Calculated properties

MACE-MPA-0 (machine-learned potential) predicts that Ni2MnSc3 in P4/mmm has an average volume per atom of 16.4 Å³/atom.
In the lab, ZrBaO3 (Pm-3m) shows an optical gap of 4.76 eV (assuming an indirect gap, at an unstated temperature, from a Tauc plot of transmission, on a single crystal). HSE06 predicts that Si incorporated on the O sublattice in cubic ZrBaO3 in Pm-3m (16.7% Si doping) has a calculated maximum bandgap in the neighbourhood of the Fermi energy of 0.831 eV and a calculated occupied-unoccupied gap of 0.000 eV.
PET-OMAD-S (machine-learned potential) predicts that AgPdSc2 in Fm-3m has a longitudinal sound velocity v_l (polycrystalline) of 4.617 km s⁻¹, a polycrystalline shear wave velocity of 2.243 km s⁻¹ and a Debye temperature from elastic constants of 284.9 K.
HSE12 gives HgNaSe in C2/m a calculated E_g^dir of 2.514 eV and a hole conductivity effective mass (directional harmonic mean) of 0.502 mₑ.
PBEsol+DMFT predicts that a (0001) slab of Co3Rh in P6_3/mmc (d_slab = 6.1 Å) has a calculated energy gap of 0.00 eV.
PET-MAD-S 1.6 (machine-learned potential) gives YNa2KBr5Cl in P1 a polycrystalline shear wave velocity of 1.390 km s⁻¹ and a Debye temperature from elastic constants of 145.8 K.
HSE06 predicts that Bi incorporated on the Te sublattice (site 1 of 3) in Mo2Ta2Se5Te3 in P3m1 (1 of 9 replaced) (remark: doubtful: it includes the strain energy of another functional's geometry) has an energy of substitution of 1.41 eV.
r²SCAN+SOC predicts that a (10-10) slab of Ti3Zr3SiAs2 in P-62m (d_slab = 17.9 Å) has an electron work function of 3.64 eV.
r2SCAN gives Ta incorporated on the Sc sublattice in NiTiSc in Pnma (1 of 8 replaced) an energy of substitution of 0.84 eV.
r2SCAN predicts that Cd substituting for Sb in Sr2Pd4P3Sb in P-4m2 (1 in 4) has a near-Fermi-level density of states (DOS, window half-width ≈ 0.4 eV) of 0.479 states/eV per atom.
r2SCAN predicts that ScGaO3 in R3c has a VRH shear modulus G of 83.66 GPa, a Young's modulus (Voigt–Reuss–Hill average) of 219.5 GPa, an elastic constant C11 of 345.1 GPa, an elastic constant C12 of 173.6 GPa, an elastic constant C13 of 119.5 GPa and an elastic constant C33 of 267.0 GPa.
vdW-DF3-opt2 gives the (010) surface of HgZn2Te3 in Imm2 (13.2 Å film) an ionization potential (IP) of 5.12 eV.
HSE06 gives N incorporated on the C sublattice (next to 6 Ta) in VTa4C5 in I4/mmm (1 of 25 replaced) (remark: doubtful: it includes the strain energy of another functional's geometry) an energy of substitution of -0.88 eV.
HSE06 gives a (110) slab of Sn4CdTe5 in I4 (d_slab = 13.9 Å) (remark: doubtful) an E_vac − E_CBM of 4.10 eV.
PBEsol predicts that NiRhCo8Pt in Cm has an average volume per atom of 11.3 Å³/atom.
optB88-vdW gives the (110) surface of TaAs2 in I4/mmm (9.6 Å film) (remark: doubtful: it includes the strain energy of another functional's geometry) a surface formation energy of 0.75 J m-2.
HSE12 predicts that a (110) slab of AuRu4Sc5 in P4/mmm (d_slab = 9.1 Å) has a near-Fermi-level density of states (DOS, window half-width ≈ 0.2 eV) of 0.530 states/eV per atom.
LDA gives Mo5V3 in P4/mmm a near-Fermi-level density of states (DOS, window half-width ≈ 0.4 eV) of 0.641 states/eV per atom.
r2SCAN predicts that neutral Mg on the Ga site (site 1 of 2) in Ga6ZrMg in P4/mmm (32 atoms per supercell) has a near-Fermi-level density of states (DOS, window half-width ≈ 0.4 eV) of 0.336 states/eV per atom.
r²SCAN+rVV10 predicts that CdGeTeO6 in P312 has a hole conductivity effective mass (directional harmonic mean) of 1.136 mₑ.
HSE06 predicts that Ag2CuLiCl4 in I-42m has an enthalpy of formation of -0.94 eV/atom.
r2SCAN gives neutral Zr on the Pd site (next to 8 Pd and 4 Sc) in Pd6ZrSc in P4/mmm (32 atoms per supercell) a mean outward displacement of first-shell atoms from the defect site of 0.045 Å and a maximum displacement of a host atom from its unrelaxed position of 0.190 Å.
HSE06 gives NiTeO4 in Imma (remark: not the ground state) a largest single-site spin moment (m_max) of 1.735 μ_B.
PET-OMAD-S (machine-learned potential) gives MoTa3 in P2_1/m an average volume per atom of 17.0 Å³/atom.
HSE06 predicts that a neutral Pd vacancy in MnPd3 in P63/mmc (24-atom cell, Mn-rich) (remark: doubtful: it includes the strain energy of another functional's geometry) has an energy of formation of 0.62 eV.
HISS gives a (10-10) slab of RhRu in P-3m1 (d_slab = 9.3 Å) (remark: doubtful: it includes the strain energy of another functional's geometry) a surface formation energy of 2.84 J m-2.
HSE06 predicts that the neutral H interstitial in GaB4P5 in R3m (30-atom cell, μ_i = μ_i(pure element)) (remark: doubtful: it includes the strain energy of another functional's geometry) has an energy of formation of 2.00 eV.
HSE06 predicts that As substituting for Te (next to 1 In and 2 Sc) in ScInTe3 in Cc (1 in 18) (remark: doubtful: it includes the strain energy of another functional's geometry) has an energy of substitution of 1.73 eV.
LAK gives Sn substituting for Be in zinc-blende BeSe in F-43m (1 in 16) (remark: doubtful: it includes the strain energy of another functional's geometry) an energy of substitution of 3.85 eV.
MACE-MPA-0 (machine-learned potential) gives a (110) slab of PtNbSi in Pnma (d_slab = 4.9 Å) a surface formation energy of 1.94 J m-2.
r²SCAN+SOC predicts that neutral Sr on the Ba site in ZnSrBa2 in P4/mmm (32 atoms per supercell) has a near-Fermi-level density of states (DOS, window half-width ≈ 0.4 eV) of 1.039 states/eV per atom.
HSE06 gives Pb5STe4 in C2/m an average volume per atom of 32.8 Å³/atom.